Computed values

crystal & space group & case & functional & result & observed \\
\hline
Ba3Hf2O7 & I4/mmm & - & PBE0 & formation energy -3.35 eV/atom & - \\
LiIr$_3$ intermetallic & Imm2 & - & r2SCAN & root-mean-square Fermi velocity 5.61 10⁵ m/s; plasma frequency along a 7.77 eV; plasma frequency along b 4.78 eV; plasma frequency along c 5.69 eV & - \\
ScTiO (scandium titanium oxide) & P$\bar{3}$m1 & (10$\bar{1}$4) surface & r2SCAN & work function 3.28 eV & - \\
D022 TiAl$_3$ & I4/mmm & - & r²SCAN, from the Fermi surface & mean plasma frequency 4.41 eV & - \\
Ti3NbC4 & R-3m & - & linear response in r²SCAN & electron-phonon coupling λ 0.46 & - \\
Ta$_2$CoSi$_2$ (tantalum cobalt silicide) & C2/m & - & r²SCAN+rVV10 & formation energy -0.61 eV/atom & - \\
Li$_4$CoF$_7$ (lithium cobalt fluoride) & F$\bar{4}$3m & - & HSE06, on the structure from r²SCAN+U & electronic permittivity 1.98 & - \\
rhombohedral ErNi3Al9 & R32, No. 155 & - & r2SCAN & volume 15.8 Å³/atom & volume = 16.05 Å³/atom (diffraction) \\
Mg$_2$NiTa$_2$O$_8$ (magnesium nickel tantalum oxide) & C2/m & temperature: 300, grain: 50 & r2SCAN & share of the heat-carrying phonons' scattering that is by four-phonon collisions at 300 K by the Boltzmann equation in r2SCAN 9.9 %; free path beyond which half of the heat is carried at 300 K by the Boltzmann equation in r2SCAN 38.7 nm; share of the lattice thermal conductivity in r2SCAN at 300 K that is left in grains of 50 nm 52.6 % & - \\
In2Sn & C2/m & - & r2SCAN & width of the hyperbolic range of photon energy 0.00 eV; chroma C* 1; lightness L* 95; redness a* -1; yellowness b* 0.0; least plasma energy over polarisations 9.36 eV & - \\
LiAg$_3$O$_2$ (lithium silver oxide) & Ibam & - & evGW0 from r²SCAN & least direct gap by evGW0 1.95 eV & - \\
LaBi5O9 & Cm & - & HSE06, with a core hole and no reference & mean O 1s binding energy with a core hole in HSE06 527.01 eV & - \\
K$_3$Ca(HPO$_4$)(PO$_4$) & Cm & - & HSE06+D3 & net magnetic moment 0.00 μB/atom & - \\
NaLu$_2$F$_7$ (sodium lutetium fluoride) & Cmm2 & (130) surface & r2SCAN & surface energy 0.56 J/m2 & - \\
hexagonal YTiB4 & P6/mmm, No. 191 & - & r2SCAN & product of λ and the phonons' mean square energy in r2SCAN, with any correction for spin-orbit coupling 813 meV²; logarithmic mean energy of the phonons that couple in r2SCAN, with any correction for spin-orbit coupling 44.8 meV & - \\
AgGe$_3$Te$_4$ & Pm & (111) surface & r2SCAN & surface energy 0.28 J/m2 & - \\
La$_2$ZnNiO$_6$ (lanthanum zinc nickel oxide) & R$\bar{3}$ & compare: mixture & RPBE & volume in RPBE 12.25 Å³ per atom; formation energy in RPBE -2.059 eV per atom & - \\
La$_2$PbSi$_2$ (lanthanum lead silicide) & Cmmm & - & r2SCAN & density 6.85 g/cm³; energy above competing phases -18 meV/atom; cohesive energy 4.78 eV/atom; states at Fermi level 0.49 per eV per atom & - \\
BaZnB$_2$O$_5$ & C2 & - & r2SCAN & formation energy -2.61 eV/atom & - \\
orthorhombic Ru$_2$Si$_3$ & - & temperature: 300, mass of: Si, mass: 72.6 & Boltzmann equation in r²SCAN, with Si's mass set to 72.6 & share of the lattice thermal conductivity that is tunnelling between modes at 300 K by the Boltzmann equation in r2SCAN, with one element's mass changed 33.74 %; share of the heat-carrying phonons' scattering that is by four-phonon collisions at 300 K by the Boltzmann equation in r2SCAN, with one element's mass changed 13.5 %; free path beyond which half of the heat is carried at 300 K by the Boltzmann equation in r2SCAN, with one element's mass changed 4.1 nm; lattice thermal conductivity along a at 300 K by the Boltzmann equation in r2SCAN, with one element's mass changed 1.53 W/(m K); lattice thermal conductivity along b at 300 K by the Boltzmann equation in r2SCAN, with one element's mass changed 1.82 W/(m K); lattice thermal conductivity along c at 300 K by the Boltzmann equation in r2SCAN, with one element's mass changed 2.26 W/(m K) & - \\
antifluorite Rb$_2$O & Fm$\bar{3}$m & - & r2SCAN & volume 25.6 Å³/atom & volume = 25.52 Å³/atom (diffraction) \\
LaGeBi & Cmcm & - & the Boltzmann equation for a metal (on r²SCAN's electron-phonon coupling, with PBEsol's spin-orbit correction) & mean free path of electrons at 300 K in r2SCAN, with any correction for spin-orbit coupling 8.0 nm; phonon-limited resistivity at 300 K 34.24 μΩ cm; resistivity at 300 K of a square wire 8 nm wide in r2SCAN, with any correction for spin-orbit coupling 45.1 μΩ cm; Drude lifetime of the electrons at 300 K in r2SCAN, with any correction for spin-orbit coupling 10.9 fs; ratio of the highest to the lowest resistivity by direction in r2SCAN, with any correction for spin-orbit coupling 6.75; phonon-limited resistivity at 300 K along the best direction in r2SCAN, with any correction for spin-orbit coupling 22.09 μΩ cm & - \\
KNaSmTaO$_5$ & P4/nmm & - & r2SCAN & lattice thermal conductivity along a at 300 K by the Boltzmann equation in r2SCAN 3.20 W/(m K); lattice thermal conductivity along b at 300 K by the Boltzmann equation in r2SCAN 3.20 W/(m K); lattice thermal conductivity along c at 300 K by the Boltzmann equation in r2SCAN 1.99 W/(m K); free path beyond which half of the heat is carried at 300 K by the Boltzmann equation in r2SCAN 28.1 nm; mean lattice thermal conductivity with one isotope of each element at 300 K by the Boltzmann equation in r2SCAN 2.81 W/(m K); share of the heat-carrying phonons' scattering that is by four-phonon collisions at 300 K by the Boltzmann equation in r2SCAN 11.6 % & - \\
LaBN2 & P-1 & gap: HSE06, wavelength: 589, thickness: 500 & r²SCAN with independent particles and HSE06's gap, at 589 nm & refractive index at 589 nm, if that lies below the direct gap 2.51; birefringence at 589 nm, if that lies below the direct gap 0.179 & - \\